DFT results

Q: What does r2SCAN+rVV10 give for Cs2CaF4 (space group I4/mmm)?
A: The calculated band gap Eg is 7.03 eV.

Q: What does HSE06 give for orthorhombic Nb2BaCs2O7 (space group Fmm2)?
A: The calculated band gap Eg is 3.62 eV.

Q: What does HSE06 give for orthorhombic AgYBaSe3 (space group Cmcm)?
A: The calculated band gap Eg is 2.07 eV.

Q: What does r²SCAN give for K2NiF4-type ZrBa2O4?
A: The calculated band gap Eg is 3.62 eV.

Task: estimate the HSE06 result for monoclinic AgCa16Si7O32 (space group Cm).
Answer: calculated band gap Eg 2.14 eV

Q: What does HSE06 give for orthorhombic HfPt31S32 (space group Imm2)?
A: The calculated band gap Eg is 0.00 eV.

Q: What does an optimally tuned hybrid with spin-orbit coupling give for tetragonal BeHgTe2 (space group I-42d)?
A: The calculated band gap Eg is 1.74 eV.

Task: estimate the HSE06 result for tetragonal SrCs2F4 (space group I4/mmm).
Answer: calculated band gap Eg 7.68 eV

Task: estimate the r2SCAN+U result for trigonal VAgTeO6 (space group P-31c).
Answer: calculated band gap Eg 0.22 eV

Q: What does HSE06 give for trigonal Bi15Ba8PO48 (space group P312)?
A: The calculated band gap Eg is 2.31 eV.

Task: estimate the HSE06 result for Pb2GeTe2Se2 (space group P21/m).
Answer: calculated band gap Eg 0.35 eV

Q: What does HSE06 give for wurtzite-stannite MgCu2SiS4?
A: The calculated band gap Eg is 3.09 eV.
As measured, MgCu2SiS4 (Pmn21) has a band gap of 3.2 eV (powder, UV/Vis/NIR diffuse reflectance).

Q: What does GW (G0W0 from r2SCAN) give for rhombohedral ordered Ba0.5Sr0.5O (space group R-3m) (start: r²SCAN)?
A: The calculated band gap Eg is 4.63 eV.

Q: What does HSE06 give for orthorhombic ordered Cd0.5Zn0.5Se0.5S0.5 (space group I212121)?
A: The calculated band gap Eg is 2.16 eV.
In the lab, Cd0.5Zn0.5Se0.5S0.5 (wurtzite, P63mc) shows a band gap of 2.43 eV (film, 300 K, optical transmission).

Task: estimate the HSE06 result for orthorhombic SnCa2Se4 (space group Pnma).
Answer: calculated band gap Eg 2.67 eV

Q: What does HSE06+D3 give for orthorhombic HgYCsS3 (space group Cmcm)?
A: The calculated band gap Eg is 3.12 eV.

Task: estimate the G0W0 with spin-orbit coupling result for triclinic CsGeVS5 (space group P-1).
Answer: calculated band gap Eg 1.91 eV

Q: What does an optimally tuned hybrid with spin-orbit coupling give for monoclinic Zn3Na2F8 (space group C2/m)?
A: The calculated band gap Eg is 10.17 eV.

Task: estimate the HSE06 result for ThSiO4 (space group I41/amd).
Answer: calculated band gap Eg 6.99 eV

Q: What does HSE06+D3 give for rhombohedral Bi2SrSe4 (space group R-3m)?
A: The calculated band gap Eg is 1.07 eV.

Task: estimate the HSE06+D3 result for BiSbTeSe2 (space group R3m).
Answer: calculated band gap Eg 0.52 eV
Measurements on BiSbTeSe2 (phase not stated) find a band gap of 0.3 eV (single crystal, approximate, bulk gap of topological insulator).

Q: What does HSE06 give for triclinic Na4Ge2Te5 (space group P-1)?
A: The calculated band gap Eg is 1.79 eV.

Task: estimate the HSE06 result for icosahedral boron arsenide (B6As).
Answer: calculated band gap Eg 3.40 eV
When it is measured, the band gap is 3.47 eV (0 K, photoluminescence at 8-294 K).

Q: What does r²SCAN give for tetragonal InPdSb (space group P42/mmc)?
A: The calculated band gap Eg is 0.00 eV.

Task: estimate the r²SCAN result for tetragonal Ag2RaS2 (space group I41/amd).
Answer: calculated band gap Eg 2.54 eV

Task: estimate the DD-RSH-CAM with spin-orbit coupling result for orthorhombic CuLaSrS3 (space group Cmcm).
Answer: calculated band gap Eg 2.79 eV
Experiment gives CuLaSrS3 (alloy, Pnma) a band gap of 1.86 eV (diffuse reflectance).

Task: estimate the G0W0 with spin-orbit coupling result for monoclinic Ti2Al2BaO8 (space group C2/c).
Answer: calculated band gap Eg 7.46 eV

Q: What does HSE06 give for moganite (SiO2)?
A: The calculated band gap Eg is 7.77 eV.
When SiO2 (P3221) is measured, the optical gap is 8.5 eV (the onset of absorption, not the exciton's peak, at 80 K, by optical absorption, on a single crystal).

Q: What does HSE06 give for orthorhombic ULi2O4 (space group Pnma)?
A: The calculated band gap Eg is 3.97 eV.

Task: estimate the rev-vdW-DF2 result for orthorhombic ZrTe5 (space group Cmcm).
Answer: calculated band gap Eg 0.00 eV
Measurements on it find a band gap of 0.01 eV (orthorhombic Cmcm, single crystal, 2 K, magneto-optical transmission).

Task: estimate the r2SCAN+rVV10 result for HfNbTe4 (space group P-3m1).
Answer: calculated band gap Eg 0.00 eV

Q: What does r2SCAN0 give for orthorhombic Zr4Sr23RbO32 (space group Cmmm)?
A: The calculated band gap Eg is 1.15 eV.